First-principles data

compound  symmetry  system  theory  result  experimental value
Al2 Ge2 S5  P-3m1  using the Ge2Ga2S5 cell parameters  HSE06 hybrid DFT  theoretical smallest direct gap 1.119 eV  -
Ba1 Cu3 Si1  P4/nmm  -  r2SCAN meta-GGA  formation energy -0.13 eV per atom  -
Ir3Pd5  P4/mmm  -  SevenNet-l3i5 (machine-learned potential)  Voigt–Reuss–Hill shear modulus 68.81 GPa; modulus of elasticity (Hill average) 186.9 GPa; C11 352.4 GPa; C12 137.0 GPa; C13 180.3 GPa; C33 277.3 GPa  -
Fe1 La1 Ru1 Si2  I-4m2  -  r2SCAN meta-GGA  theoretical energy gap 0.00 eV  -
Cu2 Fe3  P-3m1  -  EAM (force field)  Voigt–Reuss–Hill shear modulus 18.60 GPa; modulus of elasticity (Hill average) 53.31 GPa; C11 170.2 GPa; C12 125.7 GPa; C13 93.26 GPa; C33 235.1 GPa  -
α-IrSn4  -  -  GGA-PBEsol  bulk elastic modulus 92 GPa  -
Co3 Pd1 Te8  C2/m  +1.6% uniaxial deformation along [010]  OFR2  electronic density of states near the Fermi level (within about 0.4 eV) 0.533 states/eV per atom  -
Ag1 O2 Tl1  R-3m  +1.2% (11-20) biaxial strain  SCAN+rVV10  theoretical energy gap 0.00 eV  -
O12 Sn3 Sr1 Ti4  Amm2  -  M06-SX  theoretical smallest direct gap 2.814 eV  -
Al3 Pt2  P-3m1  -2.4% uniaxial deformation along [0001]  GGA-PBEsol  electronic density of states near the Fermi level (within about 0.2 eV) 0.182 states/eV per atom; axial stress under uniaxial loading (tensile positive) -7.058 GPa  -
In5 Rh1 Sc1  P4/mmm  +1% uniaxial deformation along [100]  v2-sregTM  theoretical energy gap 0.00 eV  -
Ag1 Au4 La1  F-43m  -  OFR2  volume 20.0 Å^3/atom  -
C2 Pb1 Se1 Zr4  P-6m2  using the Zr4SnC2Se cell parameters  MACE-MPA-0 (machine-learned potential)  Voigt–Reuss–Hill shear modulus 79.93 GPa; modulus of elasticity (Hill average) 204.2 GPa; C11 260.0 GPa; C12 96.59 GPa; C13 102.3 GPa; C33 254.9 GPa  -
MgS  P63mc  -  GGA-PBEsol  theoretical smallest direct gap 3.326 eV  -
YPd2Zn  Pmma  on the lattice of YNi2Zn  DFT-LDA  electronic density of states near the Fermi level (within about 0.2 eV) 0.492 states/eV per atom  -
Al2 O4 Pb1  P2_1/m  -  r2SCAN meta-GGA  volume 11.6 Å^3/atom  Al2 O4 Pb1 (P1): volume 14.14 Å³/atom (diffraction)